Calculated properties

According to HISS, ScZr in Pmma, no. 51 ((3,3) superlattice) has a calculated energy band gap of 0.00 eV. At the DD-PBE0 level, Al3As3Ga5P5 in P3m1, no. 156 shows a calculated energy band gap of 1.73 eV. At the DFT-PBEsol level, MgTe in F-43m (+1.6% biaxial strain in the (001) plane) shows a strain energy of 1.708 meV/atom and a mean in-plane normal stress in the tension-positive convention of 0.504 GPa. At the DFT-PBEsol level, BaPbTe2 in R3m, no. 160 shows a wavenumber of the lowest-lying optical phonon at the Brillouin zone centre (negative if imaginary) of 48.49 cm^-1, a Tr(κ_L)/3 at room temperature of 1.232 W m⁻¹ K⁻¹, a κ_lat ⊥ c at room temperature of 1.152 W m⁻¹ K⁻¹, a lattice thermal conductivity in the c direction at room temperature of 1.394 W m⁻¹ K⁻¹ and an average κ_L at room temperature (isotopically pure) of 1.236 W m⁻¹ K⁻¹. At the r2SCAN+rVV10 level, AuGaNi2 in P4/mmm, no. 123 ((001)-plane biaxial strain: -1.2%) shows a mean atomic volume of 12.7 Å3/atom. According to DFT (LDA), LaNi3Cu2 in P6/mmm (remark: doubtful: it includes the strain energy of another functional's geometry) has a formation energy per atom of -0.23 eV per atom. Experimentally, it has a formation enthalpy of -128.3 kJ/mol (298 K). At the WC level, B2 CdO shows a DOS near E_F (about ±0.2 eV) of 0.284 states/eV per atom, a mean carrier speed at the Fermi energy of 1.594 10⁵ m/s and an energy relative to wurtzite of 327.1 meV/atom. At the DD-PBE0 level, As2BaO11Ta2 in R-3m, no. 166 shows a calculated minimum direct band gap of 5.498 eV. According to hybrid DFT (HSE06), Cs2F6LiNa3 in C2, no. 5 has a calculated energy band gap of 8.12 eV. According to DFT-PBEsol, CMgN2 in R-3m, no. 166 has a calculated minimum direct band gap of 4.497 eV. According to DFT-PBEsol, Ge3N16Si9 in P1, no. 1 has a relative permittivity ε_r (electronic contribution, averaged over directions) of 4.529 and a zero-frequency electronic refractive index (directional average) of 2.128. At the r2SCAN+D3(BJ)-ATM level, GaPTe2Se2 in P1 (remark: doubtful) shows a hole eff. mass (directional harmonic avg.) of 0.688 m_0. According to DFT-PBEsol, KP3 in I4/mcm (on the lattice of RbP3) (remark: without LO-TO splitting) has a highest optical phonon frequency at Γ of 776 cm^-1. According to PET-MAD-S 1.6 (machine-learned potential), PRuV in F-43m, no. 216 has a mean atomic volume of 15.0 Å3/atom. According to DFT (LDA), KAgSnCl6 in P312 has a formation energy per atom of -1.23 eV per atom. At the DFT-PBEsol level, Ba3Ca2As4 in C2/m shows a G_Hill of 19.21 GPa, a VRH-averaged elastic modulus E of 48.29 GPa, a ν (Hill average) of 0.257, a longitudinal sound velocity v_l (polycrystalline) of 3.551 km s⁻¹, a transverse acoustic velocity v_T in polycrystalline form of 2.030 km s⁻¹ and an elastic Debye temperature θ_D of 213.0 K. At the HSEsol+SOC level, NaKAuAs in Ama2 (remark: without LO-TO splitting) shows a highest optical phonon frequency at Γ of 232 cm^-1. According to GW (G0W0 from r2SCAN), Al2GaN5Sc2 in R3m, no. 160 (lattice parameters set to Sc2InAl2N5 values) has a calculated minimum direct band gap of 2.878 eV. At the PBEsol+SOC level, BBrMg2N2 in C2/c, no. 15 shows a formation energy per atom of -1.14 eV per atom. At the hybrid DFT (HSE06) level, AlFe in Imma, no. 74 (2 GPa) (remark: doubtful: it relaxed to a cell whose proportions differ from the given one's by over 8%) shows a DOS near E_F (about ±0.2 eV) of 0.296 states/eV per atom, a DOS spin polarization near E_F of -46.06 % and a highest spin magnetic moment among all atomic sites of 2.825 μB. In the lab, AlFe (Pm-3m) at ambient pressure shows an ordered moment of 0 μB (for Fe). According to PET-OMat-S (machine-learned potential), LaPRh in I41md, no. 109 has a mean atomic volume of 20.7 Å3/atom. At the PET-OMat-S (machine-learned potential) level, FeRuSc2 in P4/mmm, no. 123 (remark: without LO-TO splitting) shows a highest optical phonon frequency at Γ of 223 cm^-1. According to hybrid DFT (HSE06), HfMgO5Si in C2/c, no. 15 has a calculated minimum direct band gap of 6.348 eV. According to PET-MAD-S 1.6+D3(BJ) (machine-learned potential), Br8MgPb2Zn in C2/m, no. 12 (uniaxially strained by -1.5% along [010]) has a wavenumber of the lowest-lying optical phonon at the Brillouin zone centre (negative if imaginary) of 30.61 cm^-1. At the HSE12s level, AlGa2Sr2 in Immm, no. 71 shows a wavenumber of the lowest-lying optical phonon at the Brillouin zone centre (negative if imaginary) of 74.22 cm^-1. At the HSE06+D3(BJ) level, Ga4Ge3Se4Sn in Cm, no. 8 (remark: doubtful: it includes the strain energy of another functional's geometry) shows a formation energy per atom of -0.35 eV per atom. At the optB88-vdW level, O2SbY2 in I4/mmm, no. 139 (lattice parameters set to Y2BiO2 values) shows a DOS near E_F (about ±0.2 eV) of 0.141 states/eV per atom. According to DFT-PBEsol, AlAuS2 in C2/c, no. 15 ((001)-plane biaxial strain: -0.75%) (remark: doubtful) has an ε_s of 12.7. According to DFT (LDA), AsCaNa in F-43m, no. 216 has a mean atomic volume of 25.9 Å3/atom. According to HSE06+D3(BJ), S6TaTiV in P3m1, no. 156 has a calculated energy band gap of 0.00 eV. At the DFT-PBEsol level, La2TiY in Pmmm, no. 47 (remark: without LO-TO splitting) shows a highest optical phonon frequency at Γ of 174 cm^-1. According to PET-MAD-S 1.6 (machine-learned potential), AgAuH6K2 in I4/mmm, no. 139 has a G_Hill of 19.34 GPa, a VRH-averaged elastic modulus E of 45.47 GPa, an elastic stiffness constant C11 of 50.13 GPa, an elastic stiffness constant C12 of 12.69 GPa, an elastic stiffness constant C13 of 7.96 GPa and an elastic stiffness constant C33 of 52.81 GPa.